Calculations on bcc Ta with GGA-PBE yield a volume of 18.3 Å³ per atom. In the lab, it shows a volume of 18.06 Å³/atom (diffraction). With GGA-PBE, we obtain for In₂AlP₂As [No. 44] (ε_[010] = -1%, uniaxial) a volume of 25.4 Å³ per atom.